Calculated properties

Task: estimate the r²SCAN result for wurtzite CdS (P63mc) (-0.75% uniaxial strain along [1-100]).
Answer: average volume per atom 25.3 Å3/atom
Measurements on unstrained CdS (P63mc) find a volume of 25.12 Å³/atom (diffraction).

Task: estimate the DD-r2SCANH result for monoclinic CaCl2N2 (C2/m) ((001)-plane biaxial strain: +2.4%, cell clamped out of plane).
Answer: calculated minimum direct energy gap 10.10 eV